compound  space group  case  measured  functional  remark  result
In5Sn2  C2/m  (001) surface, 22.1 Å film  -  PET-OMAD-S (machine-learned potential)  -  surface energy 0.5 J/m²
ordered In$_{0.625}$Al$_{0.375}$N  Pm  neutral In-site vacancy (VIn) (site 2 of 4), relative to the pure elements, supercell of 32 atoms  -  r²SCAN  -  formation energy 6.2 eV
V$_2$RhC  P6$_3$/mmc  neutral Rh-site vacancy ($\mathrm{v_{Rh}}$), relative to the pure elements, supercell of 32 atoms  -  HSE  doubtful: it includes the strain energy of another functional's geometry  formation energy 3.0 eV
MgPdGa  Pnma  (100) surface, 11.6 Å film  -  r2SCAN+rVV10+SOC  doubtful: it includes the strain energy of another functional's geometry  surface energy 1.4 J/m²
Mg$_4$Pt$_5$Al  P4/mmm  neutral antisite Mg on the Pt sublattice (MgPt) (site 1 of 3), relative to the pure elements, supercell of 40 atoms  -  GGA-PBEsol  -  formation energy 1.5 eV
NaCa$_3$Bi$_2$H  Immm  -  -  GGA-PBEsol  -  bulk modulus 37 GPa
IrPdZnSn  I$\bar{4}$m2  (100) surface, film thickness 8.3 Å  -  GGA-PBEsol  -  work function 4.6 eV
Zr6MoAg  C2/m  (100) surface, 7.0 Å film  -  HSE  -  work function 3.9 eV
Ba$_3$Ti$_2$PbO$_9$  P$\bar{3}$m1  neutral O-site vacancy (VO) (next to 1 Pb and 1 Ti), relative to the pure elements, supercell of 30 atoms  -  r²SCAN  -  formation energy 1.9 eV
Nb2RhS6  C2/m  -  -  r2SCAN+D3(BJ)  -  formation energy -1.0 eV per atom
LaAuZn$_2$In  I$\bar{4}$m2  Mg substitutional on In (MgIn), 1 in every 5 substituted  -  GGA-PBEsol  -  substitution energy 0.3 eV
Ta5Mo3  P4/mmm  -  -  HSE  -  density of states within about 0.2 eV of the Fermi level 0.812 states/eV per atom
Ca$_2$RhPt$_3$  R$\bar{3}$m  neutral O interstitial defect ($\mathrm{O_{i}}$), supercell size: 24 atoms  -  HSE  -  density of states within about 0.4 eV of the Fermi level 0.378 states/eV per atom
Ge$_2$SbTe$_4$  P$\bar{1}$  I substitutional on Te (ITe) (5-fold site), 1 in every 20 substituted  -  HSE  -  density of states within about 0.4 eV of the Fermi level 0.310 states/eV per atom
rock salt cadmium(II) oxide  -  -  volume 12.95 Å³/atom (diffraction)  DFT-LDA  -  volume 12 Å³ per atom
clinopyroxene NaFeGe$_2$O$_6$  -  (001) surface, film thickness 10.5 Å  -  PBEsol+U  not the ground state  largest spin moment on one atom 4.294 μB
NbIr  P4/mmm  Cd substitutional on Nb (CdNb), 1 in every 16 substituted  -  optPBE-vdW  -  substitution energy 1.6 eV
Fe$_3$Co$_4$Ge$_2$  P$\bar{3}$m1  In substitutional on Ge (InGe), 1 in every 8 substituted  -  r²SCAN  -  density of states within about 0.4 eV of the Fermi level 0.383 states/eV per atom; spin polarisation near the Fermi level -21.79 %; net spin moment of the cell 58.98 μB; largest spin moment on one atom 3.108 μB
HfNb$_2$CN$_2$  I4mm  (110) surface, film thickness 11.1 Å  -  HSE  doubtful: it includes the strain energy of another functional's geometry  surface energy 1.5 J/m²
Cu2SiS3  Cmc21  -  -  PET-OMAD-S (machine-learned potential)  -  volume 17 Å³ per atom
PbCd$_5$S$_3$Te$_3$  Cm  neutral antisite Pb on the Cd sublattice (PbCd) (site 4 of 5), supercell size: 36 atoms  -  optPBE-vdW  -  computed widest gap near the Fermi level 1.032 eV; computed gap between filled and empty levels 1.032 eV
Fe$_2$GeO$_5$  Cmcm  (001) surface, film thickness 9.4 Å  -  HSE  doubtful: it includes the strain energy of another functional's geometry  surface energy 1.5 J/m²
SrCuAs  P6$_3$/mmc  Zn substitutional on Cu (ZnCu), 1 in every 8 substituted  -  HSE  -  computed gap between filled and empty levels 0.000 eV
B$_3$N$_2$As  P3m1  -  -  DFT-LDA  -  density of states within about 0.4 eV of the Fermi level 0.081 states/eV per atom
Zr$_8$C$_3$N$_4$O  R$\bar{3}$m  B substitutional on C (BC), 1 in every 6 substituted  -  HSE  doubtful: it includes the strain energy of another functional's geometry  substitution energy 0.8 eV
Ti$_5$NbAl$_6$  Immm  -  -  HSE  -  density of states within about 0.4 eV of the Fermi level 0.521 states/eV per atom
ordered Ag$_7$Sn$_{0.5}$Ge$_{0.5}$  Amm2  -  -  r2SCAN-L  -  density of states within about 0.4 eV of the Fermi level 0.288 states/eV per atom
Pd$_3$In$_2$Sb  -  slab cut parallel to the (110) plane, film thickness ~12 Å, plane indexed on the ordered lattice, Ga replacing the outermost In atoms  -  GGA-PBEsol  -  density of states within about 0.2 eV of the Fermi level 0.469 states/eV per atom
Nb$_2$WMo$_4$  R3m  Cr substitutional on Mo (CrMo) (next to 4 Mo and 4 Nb), 1 in every 16 substituted  -  r²SCAN  -  lattice constant a 4.500 Å; lattice constant c 19.31 Å; mean distance from the doped site to its 8 nearest neighbours 2.724 Å; change in volume per atom -0.784 %
Ca2IrInN  P4/mmm  Mn substituting for Ir, 1 in 6  -  GGA-PBEsol  doubtful  net spin moment of the cell 1.09 μB
Ti$_2$MoFe  P4/mmm  (110) surface, film thickness 4.3 Å  -  HISS  -  computed band gap 0.0 eV
As4O2SeS3  Cm  -  -  DFT-LDA  -  mean electron effective mass 0.50 electron masses